Compound; Symmetry; Case; Theory; Remark; Result; observed
InFeF6; P-1; -1.5% axial strain in the [11-20] direction; r²SCAN+rVV10; -; V/N 13 Å3/atom; -
SrIn2P2; P63/mmc; -; PET-OMat-S (machine-learned potential); -; heat of formation -0.6 eV per atom; -
La2NiZn; Amm2; at p = 4.5 GPa; DFT-PBEsol; -; "near-Fermi-level density of states (DOS, window half-width ≈ 0.2 eV) 1.027 states/eV per atom; avg. Fermi velocity v_F 2.645 10⁵ m/s"; -
TiTa2Ru; I4/mmm; -; PET-MAD-S 1.6 (machine-learned potential); -; "Hill shear modulus 91.25 GPa; Young's modulus E in the Hill approximation 232.9 GPa; second-order elastic constant C11 301.5 GPa; second-order elastic constant C12 134.7 GPa; second-order elastic constant C13 104.3 GPa; second-order elastic constant C33 275.5 GPa"; -
LiTlCl2; Cmcm; on the lattice of LiTlBr2; WC; -; calculated E_g 3.3 eV; -
ScZrGa4; F-43m; -; DFT-HSE06; -; lowest optical-branch frequency at the BZ center (negative for an imaginary mode) 71.70 cm-1; -
Hf3In2Al; P4/mmm; -; DFT-PBEsol; -; "resistivity–mean free path product in the basal plane 8.762 10⁻¹⁶ Ω m²; ρ_0 × λ (∥ c) 31.14 10⁻¹⁶ Ω m²; ν_VRH 0.268; longitudinal wave speed c_L in a polycrystal 4.199 km/s; polycrystalline shear wave velocity 2.363 km/s; elastic-constant Debye temperature T_D 288.6 K"; -
Hf2PdTe6; R-3; -; BEEF-vdW; doubtful: the cell and its end members may not have kept one structure; mixing energy relative to PdTe2 and HfTe2 in the P-3m1 structure 63.78 meV per atom; -
La3Y3In3Mg2Al; Imm2; -; DFT-r2SCAN; -; near-Fermi-level density of states (DOS, window half-width ≈ 0.4 eV) 0.604 states/eV per atom; -
Mg4YSc3Ir2; Amm2; -2.25% biaxial strain in the (010) plane; DFT-HSE06; -; "near-Fermi-level density of states (DOS, window half-width ≈ 0.2 eV) 0.315 states/eV per atom; E(ε) − E(0) 4.922 meV per atom; average of the two in-plane principal stresses (tension taken as positive) -1.740 GPa"; -
InGa2P3; P3m1; (0001) in-plane biaxial strain of -1.6%; DFT-PBEsol; -; "E(ε) − E(0) 6.453 meV per atom; average of the two in-plane principal stresses (tension taken as positive) -2.823 GPa"; -
4H-tin disulfide; P63mc; at p = 4.5 GPa; CHGNet 0.3.0+D3(BJ) (machine-learned potential); -; V/N 21 Å3/atom; -
AuPd2In; P4/mmm; -; DFT-PBEsol; -; "product of resistivity and electron mean free path, averaged over directions 25.84 10⁻¹⁶ Ω m²; resistivity–mean free path product in the basal plane 30.55 10⁻¹⁶ Ω m²; ρ_0 × λ (∥ c) 19.75 10⁻¹⁶ Ω m²; ν_VRH 0.333; longitudinal wave speed c_L in a polycrystal 4.334 km/s; polycrystalline shear wave velocity 2.171 km/s"; -
YCoZnAl2; I4mm; -; DFT (LDA); -; V/N 16 Å3/atom; -
Ba2PdAuP2; P-6m2; -; DFT-PBEsol; -; "Hill shear modulus 34.91 GPa; Young's modulus E in the Hill approximation 90.15 GPa; second-order elastic constant C11 136.9 GPa; second-order elastic constant C12 68.11 GPa; second-order elastic constant C13 37.32 GPa; second-order elastic constant C33 103.9 GPa"; -
TlVF6; R-3m; -; DFT-r2SCAN; -; calculated lowest direct bandgap 2.098 eV; -
CsLiCdSe2; I-4m2; -; LAK; -; heat of formation -1.2 eV per atom; -
NaSc2BiO6; R3; at p = 4 GPa; DFT-r2SCAN; -; lowest optical-branch frequency at the BZ center (negative for an imaginary mode) 157.3 cm-1; -
TiSi2O6; C2; -; GW (G₀W₀@HSE06); -; calculated E_g 8.1 eV; -
ordered Zr0.5Ti0.5Au4; P4/m; -; r²SCAN+rVV10; -; heat of formation -0.4 eV per atom; -
MnCo2Al; Fm-3m; -; r²SCAN+SOC; -; net spin moment 1.0 μB/atom; saturation moment per atom 1.01 μB (bulk)
In2Al4N3As3; P3m1; -; r²SCAN-L; -; near-Fermi-level density of states (DOS, window half-width ≈ 0.4 eV) 0.071 states/eV per atom; -
ferroelectric lithium tantalate; -; (0001) in-plane biaxial strain of +1.5%; DFT-r2SCAN; -; V/N 11 Å3/atom; unstrained LiTaO3 (R3c): volume 10.56 Å³/atom (diffraction)
Ti6Al3C2N; Cm; -; DFT-PBEsol; without LO-TO splitting; maximum zone-center phonon frequency (no LO-TO splitting) 697 cm-1; -
Ba2CrO4; I4/mmm; at the lattice parameters of Ba2MoO4; PBEsol+SOC; -; "near-Fermi-level density of states (DOS, window half-width ≈ 0.2 eV) 0.536 states/eV per atom; largest atomic spin magnetic moment 1.864 Bohr magnetons; largest magnitude of the atomic orbital moment μ_L 0.044 Bohr magnetons"; -
Ag3Pd; I4/mmm; on the lattice of Ag3Cu; r²SCAN+rVV10; -; "near-Fermi-level density of states (DOS, window half-width ≈ 0.2 eV) 0.266 states/eV per atom; avg. Fermi velocity v_F 11.24 10⁵ m/s"; -
ScZrRhCu; F-43m; -; HISS; -; bulk modulus K 141 GPa; -
AuCd2AlSe4; I-42m; -; DFT (LDA); -; heat of formation -0.5 eV per atom; -
AgGaSTe; I212121; -; DFT-r2SCAN; -; electron effective mass 0.13 m_0; -
InGa2AsSb2; P3m1; (10-10) in-plane biaxial strain of -3%; PBEsol+D3; -; calculated E_g 0.0 eV; -
t-hafnium oxide; -; at p = 7.5 GPa; MVS; -; calculated E_g 5.5 eV; HfO2 (amorphous) at ambient pressure: band gap 5.7 eV (electron energy loss spectroscopy)
ordered In0.5Ga0.5Bi; P3m1; -; PET-MAD-S 1.6 (machine-learned potential); -; "second-order elastic constant C44 18.68 GPa; ν_VRH 0.263; longitudinal wave speed c_L in a polycrystal 3.052 km/s; polycrystalline shear wave velocity 1.730 km/s; elastic-constant Debye temperature T_D 174.8 K"; -